{"formula": "Ni7Ga9", "sg": "P-3m1", "xc": "r2SCAN", "K_0 [GPa]": 153}
{"formula": "chalcopyrite ZnSiP2", "sg": "I-42d", "xc": "r2SCAN+rVV10", "K_0 [GPa]": 96, "experimental value": "bulk modulus 97.5 GPa (powder)"}
{"formula": "PbSn3Te4", "sg": "Pm-3m", "xc": "r2SCAN", "K_0 [GPa]": 43}
{"formula": "LiAgI2", "sg": "P-4m2", "xc": "r2SCAN+rVV10", "K_0 [GPa]": 22}
{"formula": "rock-salt HgPo", "xc": "r2SCAN+rVV10", "K_0 [GPa]": 54}
{"formula": "HfO2", "sg": "Pbcn", "xc": "r2SCAN", "K_0 [GPa]": 191, "experimental value": "HfO2 (PbCl2 type, Pnma): bulk modulus 340 GPa"}
{"formula": "Zr3GeO8", "sg": "I-42m", "xc": "r2SCAN", "K_0 [GPa]": 219}
{"formula": "Li2ZrF6", "sg": "C2/c", "xc": "r2SCAN", "K_0 [GPa]": 77}